Calculations on Li₂NaInCl₆ in No. 146 with DD-r²SCANH yield a calculated band-gap energy of 6.98 eV.
Calculations on InVSe₂ in No. 187 (+0.75% shear strain between [0001] and [1-100]) with r2SCAN meta-GGA yield a mean nearest-neighbour distance of 2.594 Å, a minimum first-shell distance around Se of 2.469 Å and a distance from Se to its farthest first-shell neighbor of 2.470 Å.
With PET-OMat-S (machine-learned potential), we obtain for Mg₆CuZn in No. 139 an elastic constant C44 of 33.96 GPa, a Hill-averaged Poisson ratio of 0.280, a polycrystalline longitudinal sound velocity of 4.910 km s⁻¹, a transverse sound velocity vt of the polycrystalline aggregate of 2.716 km s⁻¹ and a Debye temperature from elastic wave velocities of 333.7 K.
Calculations on RbCl₂ in No. 139 with HSE06 hybrid DFT (remark: without LO-TO splitting) yield a highest phonon wavenumber at q = 0 (without LO–TO splitting) of 454 1/cm.
With WC, we obtain for Sc6BCSn2 in Fm-3m (remark: doubtful: it includes the strain energy of another functional's geometry) a mixing energy relative to Sc₃BSn and Sc₃CSn in the Pm3̄m structure of -7.092 meV per atom.
Calculations on CaZnBi in No. 139 with r2SCAN meta-GGA yield a cell volume per atom of 26.0 A^3/atom.
Calculations on V₂B₃ in No. 63 (+3% uniaxial strain along [100], other dimensions held) with PET-OMat-S (machine-learned potential) yield a strain energy per atom of 10.21 meV per atom and an axial stress under uniaxial loading (tensile positive) of 12.11 GPa.
With r2SCAN meta-GGA, we obtain for GaAl₃As₂PSb in No. 6 (+0.5% biaxial strain in the (001) plane) a cell volume per atom of 24.0 A^3/atom.
Calculations on SrMg₄S₅ in No. 12 with r2SCAN meta-GGA yield a heat of formation of -1.79 eV per atom.
Calculations on MgZnPbSnS₄ in No. 10 with r²SCAN+rVV10 yield a cell volume per atom of 20.9 A^3/atom.
Calculations on In₂Ga₂P₃As in No. 160 with DFT-LDA yield a heat of formation of -0.26 eV per atom.
Experimentally, GaAs (F-43m) has a volume of 22.59 Å³/atom (diffraction). Calculations on 2H-GaAs with MS1 yield a cell volume per atom of 23.2 A^3/atom.
Calculations on BaSrSn₂Te₄ in No. 10 with r2SCAN meta-GGA yield a lattice parameter a of 8.137 Å, a b lattice parameter of 4.694 Å, a length of lattice vector c of 8.195 Å, a density ρ of 5.466 g/cm3, a mean nearest-neighbour distance of 3.276 Å and a conventional unit cell angle β of 109.3 degrees.
Calculations on HfSnGe2O8 in Cmmm with DFT (PBEsol) yield a B0 of 218 GPa.
With DFT (PBEsol), we obtain for Ba2BiNbO6 in C2/m (+0.8% uniaxial strain along [001]) (remark: without LO-TO splitting) a highest phonon wavenumber at q = 0 (without LO–TO splitting) of 734 1/cm.
With DFT (PBEsol), we obtain for TaRuRhAl in No. 119 a B0 of 247 GPa.